{"compound": "MgCu2In2S5", "space_group": "Cm, no. 8", "method": "PET-MAD-S 1.6 (machine-learned potential)", "lowest zone-center optical phonon frequency (negative if imaginary) [1/cm]": 44.69}
{"compound": "Ba2As", "space_group": "Pnma, no. 62", "method": "mTASK", "DOS near EF (about ±0.4 eV) [states/eV per atom]": 0.467}
{"compound": "Pd3In", "space_group": "Pm-3m, no. 221", "system": "Cd_Pd, 1-in-24 replacement", "method": "HISS", "DOS near EF (about ±0.4 eV) [states/eV per atom]": 0.301}
{"compound": "NaCrSe2", "space_group": "R3m, no. 160", "system": "As_Se (site 2 of 2), 1-in-14 replacement", "method": "DFT (r2SCAN)", "M_tot per cell [μ_B]": 20, "largest on-site spin moment [μ_B]": 3.071}
{"compound": "Mg5ZnO6", "space_group": "P-4m2", "system": "N substituting for O (site 1 of 3), 1 in 12", "method": "hybrid DFT (HSE06)", "calculated largest Eg near the Fermi energy [eV]": 2.596, "calculated electronic gap between occupied and empty levels [eV]": 2.596, "M_tot per cell [μ_B]": 1, "largest on-site spin moment [μ_B]": 0.540}
{"compound": "Y3Au5", "space_group": "P-62m, no. 189", "method": "hybrid DFT (HSE06)", "calculated band gap Eg [eV]": 0.00}
{"compound": "HfVAl2", "space_group": "P4/mmm, no. 123", "method": "DFT (PBEsol)", "DOS near EF (about ±0.4 eV) [states/eV per atom]": 0.795}
{"compound": "In2Ga2BAs5(100) slab", "space_group": "I-4m2, no. 119", "system": "4.0 Å slab", "method": "r2SCAN+D3(BJ)", "ionisation energy [eV]": 4.85}
{"compound": "ordered Zn0.5Cd0.3Hg0.2Se0.2Te0.8", "space_group": "Pm, no. 6", "method": "hybrid DFT (HSE06)", "calculated band gap Eg [eV]": 0.94}
{"compound": "Sb2SSe2", "space_group": "C2/m, no. 12", "method": "HSE06+D3(BJ)", "calculated band gap Eg [eV]": 0.31, "measured": "Sb2SSe2 (alloy, Pnma): band gap 1.25 eV (nanostructure, optical absorption)"}
{"compound": "KTbS2(11-20) slab", "space_group": "R-3m, no. 166", "system": "4.0 Å slab", "method": "HISS", "conduction band minimum below the vacuum level [eV]": 1.87}
{"compound": "MgNb3O8", "space_group": "Cm, no. 8", "system": "Cl_O (site 2 of 8), 4.17% Cl substitution", "method": "vdW-DF-C09", "remark": "doubtful: the cells may differ in a second way, such as a distortion that only some of them made, so their differences needn't come from the stated change", "DOS near EF (about ±0.4 eV) [states/eV per atom]": 0.204}
{"compound": "GaAl2P2As", "space_group": "Cm", "system": "neutral P vacancy (next to 2 Al and 2 Ga), 36-atom cell", "method": "DD-RSH-CAM", "remark": "doubtful", "M_tot per cell [μ_B]": 0.000, "largest on-site spin moment [μ_B]": 0.000}
{"compound": "SrLaNiO4", "space_group": "I4mm, no. 107", "system": "Sn_Ni, 1-in-5 replacement", "method": "r2SCAN+rVV10", "DOS near EF (about ±0.4 eV) [states/eV per atom]": 0.095, "degree of spin polarisation around EF [%]": 93.95, "M_tot per cell [μ_B]": 5, "largest on-site spin moment [μ_B]": 1.141}
{"compound": "Pt3Pd2Zn4", "space_group": "P-3m1", "system": "(10-11) surface, 10.1 Å film", "method": "HISS", "DOS near EF (about ±0.2 eV) [states/eV per atom]": 0.240}
{"compound": "Y2CrAgC", "space_group": "P4/mmm, no. 123", "system": "Zr_Y, 1-in-12 replacement", "method": "MS1", "remark": "doubtful: it includes the strain energy of another functional's geometry", "substitutional energy [eV]": 0.30}
{"compound": "Mo2P3", "space_group": "P-6m2", "method": "DFT (LDA)", "DOS near EF (about ±0.4 eV) [states/eV per atom]": 0.218}
{"compound": "chalcopyrite CuGaTe2", "space_group": "I-42d, no. 122", "method": "DFT (r2SCAN)", "cell parameter a [Å]": 6.036, "length of lattice vector c [Å]": 12.00, "measured": "a = 5.99, c = 11.91 Å (experimental value quoted from Hahn et al.)"}
{"compound": "LaAl3O6", "space_group": "C2/c", "system": "(001) surface, 10.9 Å film", "method": "hybrid DFT (HSE06)", "surface energy γ [J m-2]": 1.59}
{"compound": "TiSnPtSe6", "space_group": "P312, no. 149", "method": "rev-vdW-DF2", "volume per atom [Å^3/atom]": 23.9}
{"compound": "Y5ScPt6", "space_group": "C2/m", "system": "neutral Pt vacancy (next to 6 Pt, 1 Sc and 7 Y), 24-atom cell, from the pure elements", "method": "r2SCAN+SOC", "remark": "doubtful: it includes the strain energy of another functional's geometry", "formation energy [eV]": 2.00}
{"compound": "MgCrAlO4", "space_group": "Imma", "method": "DFT (PBEsol)", "DOS near EF (about ±0.4 eV) [states/eV per atom]": 0.290, "degree of spin polarisation around EF [%]": 100, "arithmetic mean of the Voigt and Reuss shear moduli [GPa]": 53.85, "Hill-averaged Young's modulus [GPa]": 147.2, "max. Γ phonon freq. (computed cell) [1/cm]": 719.6, "largest on-site spin moment [μ_B]": 2.377}
{"compound": "Pd2AsTe", "system": "(11-20) film, about 8 Å thick, with Se for the outermost Te", "method": "HSE12s", "WF [eV]": 5.16}
{"compound": "La3Co2In4", "space_group": "P3, no. 143", "system": "Hg_In (next to 3 In and 6 La), 1-in-12 replacement", "method": "DFT (LDA)", "remark": "doubtful: it includes the strain energy of another functional's geometry", "substitutional energy [eV]": -0.29}
{"compound": "Y2CoZn(110) slab", "space_group": "P4/mmm, no. 123", "system": "4.8 Å slab", "method": "hybrid DFT (HSE06)", "remark": "doubtful", "DOS near EF (about ±0.2 eV) [states/eV per atom]": 0.526}
{"compound": "ordered Sn0.2Ge0.8S0.4Te0.6", "space_group": "Cm, no. 8", "system": "Se_S (3-fold site), 1-in-6 replacement", "method": "DFT (r2SCAN)", "remark": "doubtful: the cells may differ in a second way, such as a distortion that only some of them made, so their differences needn't come from the stated change", "substitutional energy [eV]": -0.15}
{"compound": "BaSr2Ga2Si2", "space_group": "Immm", "method": "HSE12s", "DOS near EF (about ±0.2 eV) [states/eV per atom]": 0.256}
{"compound": "β-Si3N4", "space_group": "P63/m", "system": "Ir substituting for Si, 1 in 18", "method": "hybrid DFT (HSE06)", "calculated largest Eg near the Fermi energy [eV]": 1.743, "calculated electronic gap between occupied and empty levels [eV]": 1.743, "M_tot per cell [μ_B]": 1, "largest on-site spin moment [μ_B]": 0.402, "measured": "undoped Si3N4 (amorphous): band gap 5.0 eV (298 K)"}
{"compound": "In2HgTe2", "space_group": "P-1", "method": "DFT (r2SCAN)", "DOS near EF (about ±0.4 eV) [states/eV per atom]": 0.340}
{"compound": "ordered AlP0.4Sb0.6", "space_group": "I-4m2, no. 119", "system": "Cu_i⁰, 50-atom host supercell", "method": "hybrid DFT (HSE06)", "calculated largest Eg near the Fermi energy [eV]": 1.238, "calculated electronic gap between occupied and empty levels [eV]": 0.000}
{"compound": "ordered CaLaIr4As2.5P1.5", "space_group": "Imm2, no. 44", "method": "PET-OMat-S (machine-learned potential)", "volume per atom [Å^3/atom]": 18.6}
{"compound": "Pd3NiZn2", "space_group": "Cmmm, no. 65", "method": "hybrid DFT (HSE06)", "magnetic moment [μB/atom]": 0.18}